Simulation summary

formula; space group; system; method; remark; result; experiment
HfS3; -; sheet, +1.6% biaxial strain in its plane; DFT-PBEsol; -; IP 6.0 eV; -
GeSi3; #31; (001) biaxial strain, ε = -0.75%; DFT-PBEsol; -; average volume per atom 20 Å³ per atom; -
SnMoS4; P-3m1; -; r2SCAN+rVV10; -; average DOS within approximately ±0.2 eV of the Fermi level 0.231 states/eV per atom; -
Al2SeS; #160; under an applied pressure of 4.5 GPa; PBE+D3(BJ); -; average volume per atom 21 Å³ per atom; -
tetragonal PbTiO3; #99; -1.2% [100] uniaxial strain; DFT-PBE; -; "cell length c 4.805 Å; ρ 7.160 g/cm^3; mean nearest-neighbour distance 1.991 Å; minimum distance from O to its nearest neighbors 1.748 Å; distance from O to its farthest first-shell neighbor 1.997 Å; average Poisson strain 0.620 %"; "unstrained PbTiO3 (P4mm): density 7.9 g/cm³ (single crystal); unstrained PbTiO3 (tetragonal perovskite, P4mm): a = 3.902, c = 4.156 Å (single crystal, 298 K, neutron diffraction)"
VSnS3Se; #156; -; DFT-PBE; doubtful: the average over energy may be far from the value at the Fermi level itself, and can even change the other way; average DOS within approximately ±0.2 eV of the Fermi level 0.267 states/eV per atom; -
MoVSe4; #187; (0001) biaxial strain, ε = -0.75%; rev-vdW-DF2; -; "cell length a 3.284 Å; cell length c 12.86 Å; ρ 6.398 g/cm^3; mean nearest-neighbour distance 2.509 Å; minimum distance from Se to its nearest neighbors 2.483 Å; distance from Se to its farthest first-shell neighbor 2.535 Å"; -
Hg2ClI; #107; uniaxial strain ∥ [110]: +3%, transverse dimensions constant; DFT (LDA); -; "energy difference ΔE with respect to the unstrained lattice 3.250 meV atom⁻¹; uniaxial stress (tension positive) 1.109 GPa"; -
rock-salt YN; #225; -; DFT (LDA); doubtful: it includes the strain energy of another functional's geometry; E_form -2.1 eV atom⁻¹; formation enthalpy -299.2 kJ/mol (cubic, 298 K)
PbRuO3; Pm-3m; -; DFT-PBEsol; -; E_form -1.0 eV atom⁻¹; -
magnesite (MgCO3); #167; -; DFT-PBEsol; -; electron effective mass 1.14 m_0; -
HfSiO4; #11; -; DFT-PBE; doubtful; directional harmonic mean hole mass ⟨1/mh*⟩⁻¹ 2.284 m_0; -
SnReS2Te2; P3m1; -; DFT-PBEsol; -; average DOS within approximately ±0.2 eV of the Fermi level 0.695 states/eV per atom; -
SiGe; #194; +2.4% [11-20] uniaxial strain; Tersoff (force field); without LO-TO splitting; maximum zone-center phonon frequency (no LO-TO splitting) 499 cm⁻¹; Si0.5Ge0.5 (diamond-type random alloy, Fd-3m): highest zone-centre phonon 490 cm⁻¹ (film, 300 K, Raman scattering)
LiNbNCl; #187; (0001) biaxial strain, ε = +2.4%; PBE+D3(BJ); -; average volume per atom 13 Å³ per atom; -
Ge3SiO8; #10; -; PW91; -; electron effective mass 0.29 m_0; -
VNbO4; #119; (001) biaxial strain, ε = -0.5%; DFT-PBEsol; -; average volume per atom 12 Å³ per atom; -
Pb3ZrTi2O9; #25; (001) plane strained biaxially by +2%, remaining dimensions unchanged; DFT-r2SCAN; -; calculated VBM–CBM gap 2.5 eV; -
Sc2Pd2Pb; #127; -; PET-OMat-S (machine-learned potential); -; "G_VRH 36.66 GPa; VRH-averaged elastic modulus E 97.16 GPa; elastic modulus C11 147.4 GPa; elastic modulus C12 81.09 GPa; elastic modulus C13 60.13 GPa; elastic modulus C33 139.2 GPa"; -
CrTiMoN3; #156; -; PET-OMat-S (machine-learned potential); -; bulk modulus B0 253 GPa; -
rock-salt LaSb; -; (001) biaxial strain, ε = +2%; DFT-PBEsol; -; average volume per atom 35 Å³ per atom; unstrained LaSb (Fm-3m): volume 33.93 Å³/atom (diffraction)
W; #229; -; PET-OMat-S (machine-learned potential); -; "G_VRH 141.8 GPa; VRH-averaged elastic modulus E 366.2 GPa; elastic modulus C11 490.4 GPa; elastic modulus C12 194.3 GPa; elastic modulus C44 137.7 GPa; Poisson's ratio (Hill) 0.292"; shear modulus 160.6 GPa (293 K), Young's modulus 410 GPa (bcc), C11 522.39 GPa (cubic, single crystal, 297 K), C12 205 GPa (cubic, single crystal, 298 K, adiabatic), C44 151 GPa (bcc, single crystal, 298 K), Poisson's ratio 0.28 (bulk)
WSeTe; #187; (0001) plane strained biaxially by +3%, remaining dimensions unchanged; PBE+D3(BJ); -; "energy difference ΔE with respect to the unstrained lattice 23.13 meV atom⁻¹; average in-plane stress (tensile positive) 5.342 GPa"; -
Zn4S2SeTe; #156; -; SevenNet-0+D3(BJ) (machine-learned potential); without LO-TO splitting; maximum zone-center phonon frequency (no LO-TO splitting) 281 cm⁻¹; -